Calculated properties

## (11-20) ilmenite-type SnCdO<sub>3</sub> surface, 8.2-Å-thick slab
revPBE results
remark: doubtful: it includes the strain energy of another functional's geometry
surface energy per unit area: 0.90 J/m²

## (11-20) BiZnHgBr surface (P3m1, #156), 4.7-Å-thick slab
PET-OMat-S (machine-learned potential) results
surface energy per unit area: 0.05 J/m²

## low-cristobalite GaPO<sub>4</sub>
DFT (LDA) results
a-axis length: 6.829 Å
lattice parameter b: 6.870 Å
lattice parameter c: 6.785 Å
D<sub>calc</sub>: 3.436 g/cm3
mean distance to the closest neighbouring atom: 1.581 Å
separation of the closest pair of atoms: 1.535 Å
measured: a = 6.967, b = 6.967, c = 6.866 Å (diffraction, on the paper's own axes), density = 3.26 g/cm³ (orthorhombic (pseudotetragonal), metastable modification, X-ray density)

## MoSe<sub>2</sub> (P2<sub>1</sub>/m, #11), two-dimensional structure, 1-layer-thick film
DFT (LDA) results
WF: 5.37 eV
measured: MoSe2 (phase not stated): work function = 4.3 eV (n-type, exfoliated monolayer on graphene/SiC, Kelvin probe microscopy)

## SnHfGe<sub>2</sub>O<sub>8</sub> (Cmm2, #35), neutral H interstitial, vs. pure elements, 24 atoms/cell
DFT-r2SCAN results
E<sub>form</sub>: 1.67 eV

## (010) MoTi<sub>3</sub>N<sub>2</sub> surface (Imm2, #44), 4.1-Å-thick slab
DFT-r2SCAN results
surface energy per unit area: 1.93 J/m²

## AgCuAl2 (P4mm), (110) surface, 8.0 Å film
EAM (force field) results
surface energy per unit area: 1.13 J/m²

## HfSSe (P3m1, #156), two-dimensional structure, 3-layer-thick film
DFT (LDA) results
cleavage energy: 0.32 J/m²

## (100) BeLiAs surface (P4/nmm, #129), 7.5-Å-thick slab
DFT-HSE06 results
CBM depth below vacuum: 2.52 eV

## (010) ordered Sc<sub>0.5</sub>Al<sub>0.5</sub>N surface (Cm, #8), 15.2-Å-thick slab
DFT-PBEsol results
remark: doubtful: it includes the strain energy of another functional's geometry
surface energy per unit area: 1.87 J/m²

## GeCrTe3 (R-3), sheet, 1 layer
PBE+rVV10L+U results
magnetization M: 0.60 μB/atom

## GeTiO<sub>3</sub> (R-3, #148)
rev-vdW-DF2 results
volume: 14.2 A^3/atom

## α-MgCl<sub>2</sub>, two-dimensional structure, 3-layer-thick film
GLLB-SC results
electron effective mass: 0.40 m₀

## L10 GaMn
DFT-r2SCAN results
DOS near E<sub>F</sub> (about ±0.2 eV): 0.512 states/eV per atom
average band velocity magnitude at E<sub>F</sub>: 5.074 10⁵ m/s
DOS spin polarization near E<sub>F</sub>: -19.44 %
maximum local spin moment: 2.992 Bohr magnetons

## Al<sub>18</sub>Ta<sub>4</sub>WTi (Cmmm, #65)
DFT-PBE results
volume: 15.7 A^3/atom

## MgPbO2 (P4mm), neutral Mg vacancy (site 1 of 3), 24-atom cell
TPSS results
computed largest eigenvalue gap in the neighborhood of the Fermi level: 1.474 eV
computed highest occupied to lowest unoccupied eigenvalue gap: 0.000 eV

## (110) Mg<sub>2</sub>Na<sub>2</sub>SbAs surface (Pmma, #51), 4.5-Å-thick slab
DFT-PBEsol results
surface energy per unit area: 0.51 J/m²

## (10-10) AlN surface, 10.8-Å-thick slab
HSE06@PBE results
CBM depth below vacuum: 2.72 eV
measured: AlN (wurtzite, P63mc): electron affinity = 1.9 eV (298 K)

## SnZrSi<sub>2</sub>O<sub>8</sub> (P1, #1)
DFT-PBE results
volume: 19.1 A^3/atom

## WMo3Te8 (Imm2), neutral Mo vacancy (site 1 of 2), 24-atom cell
rev-vdW-DF2 results
mean radial displacement of the defect's first coordination shell (positive outward): -0.070 Å
maximum change in position of a host atom: 0.087 Å

## SnVS<sub>2</sub>Se<sub>2</sub> (C2/m, #12), two-dimensional structure, 1-layer-thick film
PBE+D3(BJ) results
DOS near E<sub>F</sub> (about ±0.2 eV): 0.506 states/eV per atom
DOS spin polarization near E<sub>F</sub>: 60.91 %
maximum local spin moment: 1.006 Bohr magnetons

## GeSi2 (P1), Sb substituting for Ge (next to 1 Ge and 3 Si), 1 in 8
DFT-PBE results
remark: doubtful: it includes the strain energy of another functional's geometry
substitutional energy: 0.92 eV

## (110) CuMnAl<sub>2</sub> surface (P4/mmm, #123), 6.0-Å-thick slab
optB88-vdW results
DOS near E<sub>F</sub> (about ±0.2 eV): 0.524 states/eV per atom
DOS spin polarization near E<sub>F</sub>: -43.77 %
maximum local spin moment: 3.056 Bohr magnetons

## HfZrC2 (R-3m), (11-20) surface, 5.0 Å film
DFT-PBE results
surface energy per unit area: 3.49 J/m²

## (11-20) hexagonal close-packed Ti surface, 7.3-Å-thick slab
DFT-PBE results
surface energy per unit area: 1.88 J/m²
measured: Ti (P63/mmc): mean surface energy = 1.7 J/m²

## Ga<sub>4</sub>Ba<sub>7</sub>As<sub>9</sub> (Pmmn, #59), Si dopant on an As site (site 5 of 5), on 1 of 18 sublattice sites
DFT-PBEsol results
remark: doubtful
DOS near E<sub>F</sub> (about ±0.4 eV): 0.166 states/eV per atom

## (100) GaCuBaP<sub>2</sub> surface (I-4m2, #119), 7.9-Å-thick slab
DFT-PBE results
CBM depth below vacuum: 3.35 eV

## Pd, (110) surface slab, around 8 Å in thickness
optB88-vdW results
WF: 4.95 eV

## (010) RuTiO<sub>4</sub> surface (Cmmm, #65), 6.7-Å-thick slab
DFT (LDA) results
remark: doubtful: it includes the strain energy of another functional's geometry
surface energy per unit area: 0.95 J/m²

## (11-20) rhombohedral Al<sub>4</sub>C<sub>3</sub> surface, 6.7-Å-thick slab
PET-MAD-S 1.6 (machine-learned potential) results
surface energy per unit area: 1.95 J/m²

## CaCl2 (Fm-3m), (111) surface, 7.6 Å film
PW91 results
CBM depth below vacuum: 2.26 eV

## In2TeSe (P63mc)
DFT (LDA) results
minimum optical phonon frequency ω<sub>min</sub> at the Γ point (imaginary modes negative): 15.30 cm-1